First-principles data

| crystal | space group | case | functional | remark | result | experiment |
|---|---|---|---|---|---|---|
| tantalum pentoxide | Pmmn, No. 59 | N replacing O (site 3 of 3), 10% N doping | DFT (LDA) | doubtful | calculated widest band gap in the vicinity of the Fermi level 1.442 eV | undoped Ta2O5 (phase not stated): band gap = 4.2 eV (300 K) |
| ScGaYAlN4 | Pm | neutral Y-on-Sc antisite, 32-atom cell | DFT (LDA) | - | calculated widest band gap in the vicinity of the Fermi level 1.725 eV; calculated energy of the lowest unoccupied state relative to the highest occupied state 1.725 eV | - |
| InHF2 | P4/mmm | Sn substituting for In, 1 in 8 | DFT-PBE | - | calculated widest band gap in the vicinity of the Fermi level 0.849 eV; calculated energy of the lowest unoccupied state relative to the highest occupied state 0.000 eV | - |
| SiGe | P1, No. 1 | neutral Ge-on-Si antisite (site 1 of 5), 30-site supercell | B3LYP | doubtful: the step to a band edge, which was taken from another method's bands, may not hold here | calculated widest band gap in the vicinity of the Fermi level 1.607 eV; calculated energy of the lowest unoccupied state relative to the highest occupied state 1.607 eV | Si0.5Ge0.5 (alloy, amorphous): optical gap = 1.45 eV (film, hydrogenated a-Si,Ge:H, about 50 at.% Ge, glow discharge, Tauc plot) |
| CaC2-II | C2/c | N substituting for C, 6.25% N | mBJ | - | calculated widest band gap in the vicinity of the Fermi level 2.632 eV; calculated energy of the lowest unoccupied state relative to the highest occupied state 0.000 eV | - |
| Zr3HfS8 | Pm, No. 6 | Ta replacing Zr (site 1 of 3), substitution level 1/6 | DFT-PBE | - | calculated widest band gap in the vicinity of the Fermi level 0.824 eV; calculated energy of the lowest unoccupied state relative to the highest occupied state 0.000 eV | - |
| GaIn2P3 | P3m1, No. 156 | - | HSE03 | - | calculated widest band gap in the vicinity of the Fermi level 1.263 eV; calculated energy of the lowest unoccupied state relative to the highest occupied state 1.263 eV | - |
| ε-indium monoselenide | P-6m2, No. 187 | As replacing Se (site 1 of 2), 6.25% As doping | PBE0 | doubtful: the run may have ended in a false, metastable or unconverged electronic or spin state | calculated widest band gap in the vicinity of the Fermi level 0.554 eV; calculated energy of the lowest unoccupied state relative to the highest occupied state 0.000 eV; net spin magnetisation per cell 0.500 μ_B; largest local magnetic moment (spin contribution) 0.113 μ_B | undoped InSe (P-6m2): band gap = 1.31 eV (4 K, near-band-edge photoluminescence peak) |